Computed values

rhombohedral Sb3 Sc1 Te6 [R-3m] was studied in r²SCAN+rVV10, where its V/N equals 32.4 Å³ per atom.

Within r²SCAN with HSE06 band edges, Si on Al's site in La3MgAlS7 [P63] (in the growth that favours it most) is found to have a formation energy at the VBM for charge state +1 of -1.80 eV, a formation energy at the VBM for charge state -1 of 4.50 eV, a formation energy at the VBM for charge state -2 of 7.97 eV and a formation energy at the VBM for charge state -3 of 11.57 eV.

Within r²SCAN+rVV10, Hg2ZnF8 [P-1] is found to have an exfoliation energy per unit area of 37.9 meV/Å^2, an E_exfol/atom of 106 meV/atom and an exfoliation energy E_exf with the layer frozen at its bulk geometry of 53.2 meV/Å^2.

Within r²SCAN+rVV10, rhombohedral As2 Pb2 Ra1 [R-3m] is found to have an exfoliation energy per unit area of 29.9 meV/Å^2, an E_exfol/atom of 101 meV/atom, a single-layer ionization energy (IE) of 3.98 eV and a single-layer electron affinity of 3.13 eV.

Within r²SCAN, the (010) surface of Cu3Ga2(SeO3)6 [P21/c] (ending in half a plane of O over Se (out of Se2O), O, O (out of 4 O), 2 Ga (out of CuGa2) and 4 O, from the bulk band edges) is found to have a valence band maximum below the vacuum level of 6.97 eV.

The (100) surface of NaInW2O8 [P2/c] (ending in half a plane of Na over O) was studied in r²SCAN, where its outward shift δz of outer Na atoms with respect to mid-slab equals -0.33 angstrom.

beta-copper gallium oxide was studied in r²SCAN, where its V/N equals 11.9 Å³ per atom. Experiment gives it a volume of 11.90 Å³/atom (293 K, diffraction).

A random alloy of CdSn0.65Ge0.35As2 [I-42d] was studied in r²SCAN+rVV10, where its alloy mixing energy E_mix equals 5.1 meV/atom, its interaction parameter Ω equals 0.089 eV per shared site, its density equals 5.63 g/cm3 and its relative volume deviation from Vegard's law equals 0.0 %.

Within r²SCAN with HSE06 band edges, a Mg-for-Cu substitution (MgCu) in monoclinic Cd1 Cu2 S1 Se3 Si1 [Cm] (optimal growth conditions for forming the defect) (remark: further charges may be stable) is found to have a formation energy for E_F in the middle of the band gap of 0.80 eV.

The (110) facet of tetragonal Ag1 Ga1 O4 Zn2 [I-42m] (O-terminated, with 2 Zn beneath, from the bulk band edges) was studied in HSE, where its conduction band minimum below the vacuum level equals 5.25 eV.

Within HSE, a Co-for-Mg substitution (CoMg) in monoclinic La1 Mg1 O6 Sr1 Ta1 [Pc] is found to have an ε(0/−1) − E_v of 4.93 eV and an E_c − ε(0/−1) of 0.87 eV.

Within r²SCAN, the (010) surface of SmCoSi2 [Cmcm] (ending in Si over Sm) is found to have a surface energy γ of 1.73 J/m^2.

Within r²SCAN with HSE06 band edges, a Cu interstitial defect (Cu_i) in rhombohedral Si5O(PO4)6 (silicon oxide phosphate) [R-3] (optimal growth conditions for forming the defect) is found to have a formation energy for E_F in the middle of the band gap of 2.52 eV.

Within r²SCAN with HSE06 band edges, a N-for-O substitution (NO) in trigonal In4 O9 Sc2 [P-3c1] (Wyckoff site 12g, x = 0.04, y = 0.36, z = 0.92) (remark: further charges may be stable) is found to have an ε(+3/0) − E_v of 1.21 eV, an E_c − ε(+3/0) of 2.80 eV, an ε(0/−1) − E_v of 2.17 eV and an E_c − ε(0/−1) of 1.84 eV.

Within r²SCAN+rVV10 with HSE06 band edges, an Al-for-Zn substitution (AlZn) in monoclinic Cd1 Te3 Zn2 [Cc] (4a site (0.0, 0.42, 0.0), most favorable growth conditions for the defect) is found to have a formation energy for E_F in the middle of the band gap of 0.11 eV.

The F–vacancy complex (FO–VO) in corundum (aluminum oxide) was studied in r²SCAN (remark: F_O–v_O(-2) has rearranged away from the named sites; at or just beyond a band edge in HSE06), where its ε(−2/−3) − E_v equals 7.48 eV.